{"compound": "delta2-MoN", "method": "PBEsol", "cell volume per atom [Å3/atom]": 9.8, "experiment": "MoN (P63mc): volume = 10.01 Å³/atom (diffraction)"}
{"compound": "Cd3S2Se", "space_group": "P2/m, monoclinic", "method": "PBEsol", "cell volume per atom [Å3/atom]": 20.5}